We ran PET-OMAD-S (machine-learned potential) on the calcium rhodium phosphide CaRh2P2 (space group I4/mmm) and found that its elastic stiffness coefficient c44 is 81.12 GPa, its ν (Hill average) is 0.270, its polycrystalline longitudinal sound velocity is 6.007 km/s, its speed of sound (shear waves, polycrystal) is 3.371 km/s and its Debye temperature derived from elastic moduli is 450.4 K. We ran MS2 on intermetallic LaGa6 (space group Pm-3m) and found that its formation energy is 0.25 eV atom⁻¹. When gamma-MoC (external pressure of 2.5 GPa) is calculated with PET-OMAD-S (machine-learned potential), the elastic stiffness coefficient c44 is 216.1 GPa, the ν (Hill average) is 0.233, the polycrystalline longitudinal sound velocity is 8.372 km/s, the speed of sound (shear waves, polycrystal) is 4.938 km/s and the Debye temperature derived from elastic moduli is 754.1 K. In experiments on MoC (hexagonal) at ambient pressure, the Poisson's ratio is 0.204. In experiments on MoC (phase not stated) at ambient pressure, the Debye temperature is 620 K. We ran GGA-PBEsol on Ir (external pressure of 5 GPa) and found that its V/N is 13.9 Å³ per atom. Experimentally, Ir (Fm-3m) at ambient pressure has a volume of 14.15 Å³/atom (diffraction). When CsCl-type CsBr (space group Pm-3m) (external pressure of 4 GPa) is calculated with GGA-PBEsol, the orientationally averaged effective hole mass (harmonic average) is 0.791 m_e, the modulus of rigidity (Hill average) is 17.62 GPa, the Hill-averaged Young's modulus is 45.27 GPa, the elastic stiffness coefficient c11 is 51.68 GPa and the elastic stiffness coefficient c12 is 26.62 GPa. When CsBr (Pm-3m) at ambient pressure is measured, the Young's modulus is 22 GPa, the C11 is 30 GPa (300 K) and the C12 is 8.4 GPa (single crystal, 293 K, ultrasonic). When CsBr (cubic, Pm-3m) at ambient pressure is measured, the shear modulus is 8.8 GPa (polycrystal, 293 K). When the gallium nitride GaN is calculated with GGA-PBEsol, the computed band-gap energy is 1.90 eV. When it is measured, the band gap is 3.39 eV (bulk). We ran GGA-PBEsol on alpha-LaC2 (biaxial ε∥ = -1.2%, (001) plane) and found that its DOS near EF (about ±0.2 eV) is 0.330 states/eV per atom, its ⟨vF⟩ is 7.465 10⁵ m/s, its orientationally averaged unscreened plasma frequency is 5.867 eV, its in-plane Drude plasma frequency is 5.510 eV, its intraband plasma energy for polarisation parallel to the c axis is 6.524 eV and its directionally averaged resistivity–mean free path product is 12.00 10⁻¹⁶ Ω m². We ran r²SCAN on HfZr2CN2 (space group P-3m1) (remark: without LO-TO splitting) and found that its highest-frequency Γ mode without LO–TO splitting is 596 1/cm. We ran TPSS on wurtzite GeC (space group P63mc) (external pressure of 1.5 GPa) and found that its computed band-gap energy is 2.37 eV. We ran GGA-PBEsol on intermetallic HfAl2 (space group P6/mmm) (remark: doubtful) and found that its DOS near EF (about ±0.2 eV) is 0.463 states/eV per atom. When the tantalum niobium boride Ta2NbB6 (space group R-3m) is calculated with GGA-PBE, the modulus of rigidity (Hill average) is 206.3 GPa, the Hill-averaged Young's modulus is 503.5 GPa, the highest Γ-point phonon frequency of the simulation cell is 799.2 1/cm, the formation energy referenced to the P6/mmm phases of TaB2 and NbB2 is -3.735 meV atom⁻¹, the ν (Hill average) is 0.220 and the polycrystalline longitudinal sound velocity is 7.439 km/s. When rock-salt BaSe is calculated with GGA-PBEsol, the orientationally averaged effective hole mass (harmonic average) is 0.456 m_e, the modulus of rigidity (Hill average) is 22.79 GPa, the Hill-averaged Young's modulus is 57.55 GPa, the elastic stiffness coefficient c11 is 93.53 GPa and the elastic stiffness coefficient c12 is 13.78 GPa. We ran PBEsol on HSE06 bands + spin-orbit coupling on rutile SnO2 (external pressure of 6 GPa) and found that its isotropic average of the electron mobility at T = 300 K is 298.5 cm²/(V s), its electron mobility in the ab plane at 300 K is 253.4 cm²/(V s) and its electron mobility μe in the c direction at 300 K is 388.7 cm²/(V s). In the lab, SnO2 (P42/mnm) at ambient pressure shows an electron mobility of 260 cm²/(V s) and an electron mobility of 240 cm²/(V s) (approximate). In the lab, SnO2 (rutile, P42/mnm) at ambient pressure shows an electron mobility of 250 cm²/(V s). We ran GGA-PBEsol on α-AlF3 (biaxial ε∥ = -3%, (0001) plane) and found that its lowest zone-center optical phonon frequency (negative if imaginary) is 135.8 1/cm, its mean κ_lat (T = 300 K) is 19.61 W/(m·K), its 300 K lattice thermal conductivity (LTC) transverse to the c axis is 16.86 W/(m·K), its lattice thermal conductivity κL along c at 300 K is 25.12 W/(m·K) and its isotopically pure lattice thermal conductivity κ_pure at 300 K, averaged over x, y and z is 19.61 W/(m·K). When AlF3 (phase not stated) is measured, the thermal conductivity is 0.31 W/(m K) (cross-plane, 0.194-0.544 um film on sapphire). When the scandium gallium nitride Sc2GaN3 (space group I4/mmm) is calculated with r²SCAN, the average electron effective mass is 0.30 m_e. When HfTiC2 (space group P4/mmm) is calculated with PET-OMAD-S (machine-learned potential), the speed of sound (shear waves, polycrystal) is 4.144 km/s and the Debye temperature derived from elastic moduli is 611.6 K.